Computed values

Task: estimate the r²SCAN result for Cs2AgNbSe4 in Fddd, #70.
Answer: mean atomic volume 36.2 A^3/atom
As measured, it has a volume of 34.89 Å³/atom (diffraction).

Task: estimate the PET-OMat-S (machine-learned potential) result for InAlO3 in R3m, #160 (at 6 GPa).
Answer: mean atomic volume 10.9 A^3/atom

Q: What does SevenNet-l3i5+D3(BJ) (machine-learned potential) give for Bi2SeSTe in Cm, #8?
A: The mean atomic volume is 29.1 A^3/atom.

Q: What does GGA-PBEsol give for BeZnGeTe4 in I-4, #82?
A: The mean atomic volume is 27.6 A^3/atom.

Q: What does r²SCAN give for Mg2PtAg in Fm-3m?
A: The mean atomic volume is 16.6 A^3/atom.

Q: What does BEEF-vdW give for K2RhO2F in P-3m1, #164?
A: The mean atomic volume is 14.9 A^3/atom.

Task: estimate the TM result for RhPt4Al5 in P4/m.
Answer: mean atomic volume 14.1 A^3/atom

Q: What does r²SCAN give for MgBeCd4Se2Te4 in C2, #5 (+1% uniaxial strain along [010])?
A: The mean atomic volume is 30.3 A^3/atom.

Task: estimate the PET-OMAD-S (machine-learned potential) result for AgPt3 in Pmmm.
Answer: mean atomic volume 15.3 A^3/atom
In the lab, AgPt3 (Pm-3m) shows a volume of 14.83 Å³/atom (diffraction).

Task: estimate the r²SCAN result for CuAl2-type AgIn2 (-1.5% biaxial strain in the (110) plane).
Answer: mean atomic volume 22.3 A^3/atom
Experiment gives unstrained AgIn2 (I4/mcm) a volume of 22.17 Å³/atom (diffraction).

Task: estimate the SOGGA result for Nb3P2 in P4/mbm, #127.
Answer: mean atomic volume 14.9 A^3/atom

Task: estimate the r2SCAN+SOC result for TaNb2Mo3 in P2/m, #10.
Answer: mean atomic volume 16.7 A^3/atom

Q: What does r²SCAN give for alpha-SnS in Pnma (-1.2% biaxial strain in the (010) plane)?
A: The mean atomic volume is 25.1 A^3/atom.
In experiments on unstrained SnS (Pnma), the volume is 24.19 Å³/atom (diffraction).

Task: estimate the r²SCAN result for Ca2BiNbO6 in C2/m.
Answer: mean atomic volume 14.0 A^3/atom

Task: estimate the HISS result for AlPO4 in P2_1, #4 (-1.2% biaxial strain in the (001) plane).
Answer: mean atomic volume 15.8 A^3/atom
Experiment gives unstrained AlPO4 (P3221) a volume of 12.88 Å³/atom (298 K, diffraction).

Q: What does Stillinger-Weber (force field) give for HgZn3S3Te in R3m (-1.6% uniaxial strain along [1-100])?
A: The mean atomic volume is 22.9 A^3/atom.

Q: What does WC give for B3PAsSb in Imm2, #44 (at 6 GPa)?
A: The mean atomic volume is 13.6 A^3/atom.

Q: What does r2SCAN+SOC give for MgScPt in Cmcm, #63 (-1.5% biaxial strain in the (001) plane)?
A: The mean atomic volume is 18.3 A^3/atom.

Q: What does HSE06+D3 give for CClF3 in Cmc2_1, #36 (at 2 GPa)?
A: The mean atomic volume is 14.2 A^3/atom.

Task: estimate the r²SCAN result for SnPb2SiO8 in C2/m, #12.
Answer: mean atomic volume 11.9 A^3/atom

Task: estimate the r²SCAN result for CaS3 in Aea2, #41.
Answer: mean atomic volume 22.4 A^3/atom

Q: What does HSE give for TaAu5 in Amm2, #38?
A: The mean atomic volume is 17.3 A^3/atom.

Task: estimate the GGA-PBEsol result for pyrochlore Lu2V2O7 in Fd-3m (at 6 GPa).
Answer: mean atomic volume 10.6 A^3/atom

Q: What does vdW-DF3-opt2 give for K2CdZrO4 in I-4, #82?
A: The mean atomic volume is 18.3 A^3/atom.